DFT results

monoclinic Ru2GeSi in P21, no. 4 by HSE06 (remark: doubtful: the step to a band edge, which was taken from another method's bands, may not hold here) -> computed lowest direct bandgap 0.673 eV [experimental value: RuSi0.5Ge0.5 (alloy, P213): band gap 0.2 eV (electrical transport)]
orthorhombic MnRb2Se2 in Ibam, no. 72 by AM05 -> computed bandgap energy 1.18 eV
monoclinic Sn2HfN4 in P21/m, no. 11, under 5 GPa pressure by PBEsol -> D_calc 7.448 g/cm^3, average nearest-neighbor distance 2.029 Å, Hf-site bond length averaged over the 4 nearest neighbours 2.050 Å
rhombohedral NbTaNa2O6 in R-3, no. 148, -3% uniaxial deformation along [0001], cell otherwise fixed by PET-MAD-S 1.6 (machine-learned potential) -> energy difference ΔE with respect to the unstrained lattice 8.273 meV atom⁻¹, uniaxial stress (tension positive) -7.529 GPa
face-centered cubic ruthenium metal by LAK -> total DOS at the Fermi energy 1.108 states/eV per atom, average Fermi velocity 6.712 10⁵ m/s
cubic Co2Hf in Fd-3m, no. 227 by PBEsol (remark: doubtful) -> net magnetization 0.09 μB per atom
rhombohedral PbLi2TeO6 in R3, no. 146 by revTPSS (remark: doubtful) -> m_h* (harmonic average over directions) 2.314 m_0
orthorhombic Ni2Ru3Ge2Si3 in Cmmm, no. 65 by PBE+D3(BJ) -> D_calc 8.675 g/cm^3, average nearest-neighbor distance 2.461 Å, lattice parameter a 4.142 Å, lattice constant b 20.71 Å, c-axis lattice parameter 2.901 Å, mean distance between the Ru site and its first-shell neighbors 2.608 Å
cubic Ge5SiN8 in F-43m, no. 216 by SevenNet-0+D3(BJ) (machine-learned potential) -> average volume per atom 9.8 Å3/atom
rhombohedral PtNi in R-3m, no. 166, shear strain of +1.5% between the [0001] and [11-20] directions by PBEsol -> net magnetization 0.50 μB per atom [experimental value: unstrained PtNi (disordered, Fm-3m): saturation moment per atom 0.25 μB (disordered, vibrating sample magnetometer)]
B2 TiNi by PBEsol -> density of states N(E) averaged over approximately E_F ± 0.2 eV 1.375 states/eV per atom, average Fermi velocity 3.453 10⁵ m/s, energy difference ΔE with respect to the P21/m phase 49.86 meV atom⁻¹
Cs3LuBr6 in Fm-3m, at 1.5 GPa by r²SCAN -> average volume per atom 41.9 Å3/atom
orthorhombic K2SbNbO6 in Pmm2, no. 25, under biaxial strain of -2% in the (100) plane by PET-OMat-S (machine-learned potential) -> energy difference ΔE with respect to the unstrained lattice 11.58 meV atom⁻¹, average of the two in-plane principal stresses (tension taken as positive) -6.953 GPa
hexagonal Pb3CuZr5 in P63/mcm, no. 193, under biaxial strain of -1% in the (10-10) plane by PBE -> average volume per atom 21.8 Å3/atom
hexagonal BiSnCu2 in P-6m2, no. 187 by PBEsol -> ρ_0 × λ (∥ c) 11.60 10⁻¹⁶ Ω m²
AuCuSn2 in Pmma by LDA -> lowest zone-centre optic mode frequency (negative when imaginary) 24.54 1/cm
IrPtNi2Si4 in Pm by BLYP -> average volume per atom 14.6 Å3/atom
orthorhombic Ag2IBr in Amm2, no. 38 by PBEsol -> ΔH_f -0.28 eV/atom
monoclinic Sn4Ni3Pd in Pm, no. 6, under biaxial strain of +2% in the (100) plane by LDA -> average volume per atom 16.8 Å3/atom
cubic SnAuNi2 in Fm-3m, no. 225 by r²SCAN -> density of states N(E) averaged over approximately E_F ± 0.2 eV 0.499 states/eV per atom, average Fermi velocity 7.112 10⁵ m/s
tetragonal PbTiO3 in P4mm, +1% biaxial strain in the (001) plane by PBEsol (remark: without LO-TO splitting) -> highest Γ-point phonon frequency 625 1/cm [experimental value: unstrained PbTiO3 (tetragonal perovskite, P4mm): highest zone-centre phonon 626.8 cm⁻¹ (ceramic, 300 K, unpolarised Raman)]
tetragonal GaScY2N4 in P4mm, no. 99 by PBEsol -> D_calc 5.745 g/cm^3, average nearest-neighbor distance 2.160 Å, lattice parameter a 3.328 Å, c-axis lattice parameter 9.097 Å, Ga-site bond length averaged over the 6 nearest neighbours 2.281 Å
scacchite (manganese dichloride) by LDA (remark: not the ground state) -> net magnetization 1.67 μB per atom
tetragonal Lu2O3 (lutetium(III) oxide) in P-4m2, no. 115 by SevenNet-l3i5 (machine-learned potential) -> second-order elastic constant C44 18.18 GPa, ν_H 0.347, isotropic aggregate V_P 4.541 km/s, polycrystalline shear wave velocity 2.200 km/s, Debye temperature from elastic constants 300.3 K [experimental value: Lu2O3 (Ia-3): Poisson's ratio 0.287 (polycrystal, 95.7% dense, 293 K, sonic resonance); Lu2O3 (Mn2O3 type, Ia-3): longitudinal speed of sound 5.073 km/s (polycrystal, 293 K, 96% dense, resonance), transverse speed of sound 2.772 km/s (polycrystal, 293 K, 96% dense, resonance), Debye temperature 376.1 K (polycrystal, 293 K, from elastic constants, 96% dense)]
tetragonal Mo3Nb in P4/mmm, no. 123 by SevenNet-0 (machine-learned potential) -> ΔH_f -0.14 eV/atom
cubic Zn2NaKF6 in Fm-3m, no. 225, uniaxially strained by +3% along [001] by revPBE+D3(BJ) (remark: doubtful) -> m_h* (harmonic average over directions) 1.132 m_0
hexagonal WAsI in P-6m2, no. 187 by r²SCAN -> density of states N(E) averaged over approximately E_F ± 0.2 eV 0.789 states/eV per atom
Ti2HfSe6, sheet, in-plane uniaxial ε = +1.2%, ⊥ shortest lattice translation by PBEsol -> work function Φ 5.29 eV
NaCl-type tin monotelluride, under 2 GPa pressure by LDA -> average volume per atom 29.4 Å3/atom [experimental value: SnTe (Fm-3m) at ambient pressure: volume 31.11 Å³/atom (diffraction)]
Cd2AsI, sheet by PBE (remark: doubtful) -> VBM depth below vacuum 4.21 eV
Ba2Sc4HfZrO12 in Pm, at 4 GPa by HSE06 -> computed lowest direct bandgap 5.332 eV
monoclinic SiGe in Cm, no. 8 by GFN1-xTB (tight binding) -> bulk elastic modulus 78 GPa